Calculated properties

Within r²SCAN, Sn$_6$Mn$_6$Mg (P6/mmm) is found to have a shear modulus of 43 GPa and a Young's modulus of 105 GPa.
Li2BeI4 (I-4) was studied in r²SCAN+rVV10, where its shear modulus equals 8 GPa and its Young's modulus equals 21 GPa.
Ni$_4$YP$_2$ (P4$_2$/mnm) was studied in r²SCAN, where its shear modulus equals 85 GPa and its Young's modulus equals 220 GPa.
RuCuO$_4$ (Pnc2) was studied in r²SCAN, where its shear modulus equals 83 GPa and its Young's modulus equals 216 GPa.
BeFeB (Cmcm) was studied in r²SCAN, where its shear modulus equals 149 GPa and its Young's modulus equals 353 GPa.
Cu$_2$GeO$_3$ (Cc) was studied in r²SCAN, where its shear modulus equals 24 GPa and its Young's modulus equals 65 GPa.
SiSe (Fm$\bar{3}$m) was studied in r²SCAN+rVV10, where its shear modulus equals 57 GPa and its Young's modulus equals 133 GPa.
Within r²SCAN, As$_2$Se$_5$ (P2$_1$/c) is found to have a shear modulus of 4 GPa and a Young's modulus of 10 GPa.
Within r²SCAN, Ga$_3$Fe$_3$Mn$_2$ (C2/m) is found to have a shear modulus of 39 GPa and a Young's modulus of 104 GPa.
Pt$_3$Rh (I4/mmm) was studied in r²SCAN, where its shear modulus equals 90 GPa and its Young's modulus equals 242 GPa. As measured, Pt3Rh (alloy, Fm-3m) has a Young's modulus of 201.3 GPa (compiled from Darling).
CrInO$_3$ (Pnma) was studied in r²SCAN+U, where its shear modulus equals 99 GPa and its Young's modulus equals 257 GPa.
paracostibite (CoSbS) was studied in r²SCAN, where its shear modulus equals 91 GPa and its Young's modulus equals 218 GPa.
Ni5Sb2 (C2/m) was studied in r²SCAN, where its shear modulus equals 57 GPa and its Young's modulus equals 154 GPa.
Bi$_2$Ag$_4$O$_5$ (Pnna) was studied in r²SCAN, where its shear modulus equals 18 GPa and its Young's modulus equals 48 GPa.
SiPN3 (Pmn21) was studied in r²SCAN, where its shear modulus equals 117 GPa and its Young's modulus equals 279 GPa.
V$_2$MnO$_5$ (Cmcm) was studied in r²SCAN+U, where its shear modulus equals 65 GPa and its Young's modulus equals 173 GPa.